yttrium carbide YC in #62
functional: r2SCAN
calculated band-gap energy: 0.00 eV

MgAg2Sn in Fm-3m
functional: r2SCAN
total magnetic moment per atom: 0.00 μ_B/atom

KCo2As2 in I4/mmm
functional: r2SCAN
flat-surface absorptance averaged over the solar spectrum: 57 %
plasmonic quality factor −ε1/ε2 at 633 nm: 0.17
reflectance at 633 nm: 53 %

RbCl5 in I4/mmm
functional: r2SCAN+rVV10
calculated min. direct gap: 2.46 eV

platinum scandium chloride PtSc6Cl10 in #2
functional: HSE06
calculated min. direct gap: 1.33 eV

scandium niobium carbide ScNb2C2 in #166
functional: r2SCAN
ΔHf: -0.66 eV per atom

lithium niobium oxide Li3NbO4 in #31
functional: r2SCAN, of the electrons alone, at long wavelengths
index of refraction: 1.753
n_max − n_min: 0.061

ordered Ta0.5Nb0.5SeS2 in #11
functional: r2SCAN+rVV10
maximum plasma frequency: 2.65 eV
ωp,max/ωp,mid: 2.6

titanium boride Ti3B2 in #127
functional: r2SCAN
density: 4.64 g/cm³
formation energy with respect to competing phases: 77 meV atom⁻¹
energy of cohesion: 5.92 eV per atom
total DOS at the Fermi energy: 0.52 per eV per atom

hexagonal Li3P in #194, element: Li
functional: r2SCAN
avg. screening shift (Li 1s): 1.21 eV

Cs3Na3Bi2 in R-3m
functional: r2SCAN+rVV10
total magnetic moment per atom: 0.00 μ_B/atom

ThP2S6 in P42/m
functional: HSE06+D3
mean atomic volume: 24.8 Å³/atom

Li2CaC6P in #160
functional: r2SCAN+rVV10
total magnetic moment per atom: 0.00 μ_B/atom

ZrNBr in #119
functional: r2SCAN, of the electrons alone, at long wavelengths
n_max − n_min: 0.411
index of refraction: 2.288

6R-PbI2 in #166, carriers: holes
functional: PBEsol, with the gap widened to HSE06's
ion-clamped dielectric constant (Eg increased to the HSE06 value): 5.4
static relative permittivity εr with the bandgap opened to match HSE06: 17.3

monoclinic CsSnCl3 in P21/c
functional: r2SCAN+rVV10
mean atomic volume: 33.1 Å³/atom
observed: volume = 34.30 Å³/atom (diffraction)

PaPt2B2C in #139
functional: r2SCAN
ΔHf: -0.62 eV per atom

MgZrAu2 intermetallic in #225
functional: PBEsol
mean atomic volume: 18.4 Å³/atom

magnesium indium telluride MgIn2Te3 in #71
functional: linear response in PBEsol
λep: 0.44

LuHg8Ga intermetallic in #166, compare: mixture
functional: LDA
volume V calculated within the local density approximation (LDA): 21.33 Å³/atom
LDA formation energy: -0.118 eV per atom

scandium chromium oxide Sc2Cr3O12 in #198
functional: r2SCAN, harmonic
min ω_opt(Γ) (r2SCAN, < 0 if imaginary): 50 cm⁻¹
highest q = 0 phonon frequency from the analytic part of the r2SCAN dynamical matrix: 1053 cm⁻¹
lowest r2SCAN phonon frequency at zone-boundary points q = G/2 (negative if imaginary): 41 cm⁻¹
largest imaginary phonon frequency (r2SCAN, given as negative, 0 if none): 0 cm⁻¹
r²SCAN maximum phonon frequency ω_max: 1055 cm⁻¹
mode-averaged phonon frequency ω_avg from the r2SCAN meta-GGA: 413 cm⁻¹

spinel CdAl2O4 in #227, temperature: 600, carriers: holes, doping: 19
functional: r2SCAN
AMSET input longitudinal modulus: 291 GPa

LiCa4B3N6 in #229
functional: HSE06
calculated min. direct gap: 4.17 eV
density: 2.64 g/cm³
formation energy with respect to competing phases: -32 meV atom⁻¹
observed: density = 2.615 g/cm³ (cubic, X-ray density)

HgIn intermetallic in #164
functional: r2SCAN+rVV10
mean atomic volume: 25.1 Å³/atom
observed: HgIn (R-3m): volume = 24.12 Å³/atom (diffraction)